Calculated properties

| crystal | space group | system | functional | remark | result | lab value |
|---|---|---|---|---|---|---|
| SnPtSe4 | P3m1 | - | PBE+rVV10L | - | V/N 24.4 Å³ per atom | - |
| Ga4As3P | P-43m | - | GFN1-xTB (tight binding) | - | min. optical phonon freq. at Γ (imag. as negative) 67.19 cm-1 | - |
| SnPtTe4 | - | nanosheet | DFT (PBE) | - | IP 4.80 eV | - |
| hydrophilite (CaCl2) | - | +2.4% isotropic strain within the (010) plane | DFT (PBE) | - | a 6.554 Å; length of lattice vector b 6.266 Å; lattice parameter c 4.297 Å; theoretical density 2.089 g/cm³; mean nearest-neighbour distance 2.771 Å; shortest bond length from Cl to its first coordination sphere 2.771 Å | CaCl2 (Pnnm): a = 6.261, b = 6.429, c = 4.167 Å (298 K, X-ray powder diffraction, on the paper's own axes); unstrained CaCl2 (hydrophilite, Pnnm): density = 2.15 g/cm³ |
| SnWSe4 | P2/m, no. 10 | - | rev-vdW-DF2 | - | ΔH_f -0.28 eV atom⁻¹ | - |
| Ga4Sn3Pb | I-42m, no. 121 | - | PET-OMAD-S (machine-learned potential) | - | ΔH_f 0.08 eV atom⁻¹ | - |
| In2BSb3 | Imm2, no. 44 | - | DFT (PBEsol) | - | ΔH_f 0.21 eV atom⁻¹ | - |
| As2Se3 | - | nanosheet, +1.6% uniaxial strain along the shortest lattice vector, other dimensions fixed | DFT (PBE) | - | E_vac − E_CBM 3.33 eV | - |
| LaTeCl | P4/nmm, no. 129 | under uniaxial strain of -2.4% in the [110] direction | PET-OMat-S (machine-learned potential) | - | V/N 28.4 Å³ per atom | - |
| ScYO3 | P6_3/mmc, no. 194 | pressure: 6 GPa | DFT (PBE) | - | V/N 13.7 Å³ per atom | - |
| Sr2ZrTiO6 | P4/mmm, no. 123 | - | MACE-MPA-0 (machine-learned potential) | - | V/N 13.5 Å³ per atom | - |
| Ti2VSnSe8 | P-3m1, no. 164 | -3.6% (0001) biaxial strain, out-of-plane dimension fixed | DFT (PBE) | - | total magnetic moment per atom 0.08 μB/atom | - |
| Si2GeO6 | C2, no. 5 | +0.75% isotropic strain within the (001) plane | DFT (PBEsol) | - | ΔE vs. the undeformed cell 0.207 meV/atom; average in-plane normal stress (+ tensile, − compressive) 0.582 GPa | - |
| GaAlN2 | R3m | R3m order with 25% unlike pairs | DFT (r2SCAN) | - | V/N 10.9 Å³ per atom | - |
| Li2CuAs | Fm-3m, no. 225 | - | r²SCAN+D3(BJ) | without LO-TO splitting | highest-frequency Γ mode without LO–TO splitting 412 cm-1 | - |
| ordered Hf0.75Zr0.25O2 | Amm2, no. 38 | +1.5% (010) biaxial strain, out-of-plane dimension fixed | DFT (PBEsol) | - | calculated band-gap energy 4.31 eV | - |